Computed values

At the PET-MAD-S 1.6+D3(BJ) (machine-learned potential) level, ordered W0.25Mo0.75S1.75Se0.25 [P3m1, trigonal] (-1.5% uniaxial strain along [1-100]) shows an atomic volume of 18.0 Å^3/atom. At the rSCAN level, Co2Zr [Fd-3m, cubic] shows an atomic volume of 13.3 Å^3/atom. Measurements on it find a volume of 13.89 Å³/atom (diffraction). According to DFT-PBEsol, double perovskite Cs2AgInF6 [Fm-3m] has an atomic volume of 18.3 Å^3/atom. According to DFT (r2SCAN), Hf2SnBaO6 [Pmm2, orthorhombic] has an atomic volume of 14.3 Å^3/atom. According to DFT-PBEsol, SnCuNi2 [F-43m, cubic] (at 2 GPa) has an atomic volume of 12.9 Å^3/atom. Measurements on SnCuNi2 (Fm-3m) at ambient pressure find a volume of 13.05 Å³/atom (diffraction). At the PET-OMat-S (machine-learned potential) level, AlGa2As3 [Imm2, orthorhombic] (+1.5% biaxial strain in the (001) plane) shows an atomic volume of 24.1 Å^3/atom. At the TPSS level, CdZr2 [I4/mmm, tetragonal] shows an atomic volume of 21.9 Å^3/atom. According to MACE-MPA-0+D3(BJ) (machine-learned potential), ordered Ba0.5Sr0.5Hf0.5Ti0.5O3 [P4/mmm, tetragonal] has an atomic volume of 13.4 Å^3/atom.